Computed values

Compound  Symmetry  Case  Functional  Remark  Result  experimental value
alpha-cristobalite SiO2  P41212  (100) surface, 5.0 Å film  PW91  doubtful: it includes the strain energy of another functional's geometry  surface formation energy 0.7 J m-2  SiO2 (phase not stated): mean surface energy = 0.287 J/m²
ScInSiGeO7  P1  -  DFT (PBEsol)  -  enthalpy of formation -2.5 eV atom⁻¹  -
hafnium disulfide (HfS2)  -  two-dimensional (2D) nanosheet  DFT (PBE)  -  E_vac − E_CBM 5.1 eV  -
MgCd3SnSiO8  R3m, #160  -  DFT (PBE)  -  calculated bandgap 1.0 eV  -
FeNiB2  P2_1/m, #11  (010) facet, slab thickness = 4.5 Å  PET-OMat-S (machine-learned potential)  -  surface formation energy 2.8 J m-2  -
Co3NiSi8  Pm-3m, #221  Ga_Si, 1/16 substitution  r2SCAN meta-GGA  -  unit cell dimension a 5.341 Å; mean dopant–neighbour distance over the 4 closest atoms 2.365 Å; volume change per atom 1.065 %  -
ScPdZnAl  F-43m, #216  -  PET-OMAD-S (machine-learned potential)  -  bulk modulus B 112 GPa  -
wurtzite SiGe  P6_3mc, #186  (11-20) facet, slab thickness 7.8 Å, H-passivated  HSE06@PBE  -  calculated bandgap 2.3 eV  Si0.5Ge0.5 (alloy, amorphous): optical gap = 1.43 eV (film, hydrogenated a-Si,Ge:H, about 50 at.% Ge, magnetron sputtered, Tauc plot)
PbSiGe2  P-4m2, #115  -  DFT (PBE)  -  density of electronic states g(E) within roughly 0.4 eV on either side of the Fermi level 0.122 states/eV per atom  -
monoclinic KO3Cl  P2_1/m, #11  (010) facet, slab thickness = 8.4 Å  PBE0@PBE  -  calculated minimum vertical band gap 7.670 eV  bulk KO3Cl (P21/m): band gap = 8.0 eV (reflection and photoemission yield spectra)
WMo  Imma  (001) surface, 13.5 Å film  DFT (PBE)  -  surface formation energy 3.0 J m-2  -
3R-gallium selenide  -  Ga_Se⁰ (site 1 of 2), 52-atom host supercell  r2SCAN+D4  -  cell spin magnetic moment 1 Bohr magnetons; largest atomic spin magnetic moment 0.097 Bohr magnetons  -
W3MoO12  P4, #75  V_O⁰ (site 4 of 6), 32-atom host supercell  DFT (PBEsol)  -  largest displacement magnitude among host-lattice atoms 0.510 Å  -
tetragonal barium peroxide  -  Lu_Ba, 1/8 substitution  PBE0@PBE  doubtful  calculated maximum gap around the Fermi energy 3.562 eV  -
La10Sn6ICl  P-31m, #162  -  MACE-MPA-0 (machine-learned potential)  -  volume 32 Å³/atom  -
SnPtS2Se2  P3m1, #156  Se_Pt⁰, 24-atom host supercell  SCAN  -  calculated maximum gap around the Fermi energy 0.289 eV; calculated energy gap between occupied and unoccupied states 0.289 eV  -
Hf2ZrSnS8  P2/m, #10  Bi_Hf (site 2 of 2), 1/4 substitution  PBE+D3(BJ)  doubtful  cell spin magnetic moment 0.211 Bohr magnetons; largest atomic spin magnetic moment 0.021 Bohr magnetons  -
CaAlSi  -  thin film exposing the (11-20) face, about 10 Å thick, orientation given in the ordered crystal's axes, with strontium in place of the outermost calcium  DFT (PBE)  -  density of electronic states g(E) within roughly 0.2 eV on either side of the Fermi level 0.430 states/eV per atom  -
LaAuSb2  P4/nmm, #129  (100) facet, slab thickness = 4.4 Å  DFT (PBEsol)  doubtful  density of electronic states g(E) within roughly 0.2 eV on either side of the Fermi level 0.405 states/eV per atom  -
AlInB10As12  Cm, #8  -  r2SCAN meta-GGA  -  CBM effective mass 0.31 mₑ  -
hafnium silicate (HfSiO4)  P2_1/c, #14  (001) facet, slab thickness = 10.0 Å  rSCAN  -  ionization potential 6.2 eV  -
Fe2CoNi  P4/mmm, #123  (110) facet, slab thickness = 3.4 Å  DFT-LDA  -  electron work function 5.1 eV  -
MgZn2Cd2O5  Cm, #8  -  PBE+D3(BJ)  -  hole effective mass (harmonic mean over directions) 0.376 mₑ  -
rock-salt SrS  Fm-3m  (001) surface, 14.8 Å film  DFT-LDA  -  ionization potential 4.7 eV  -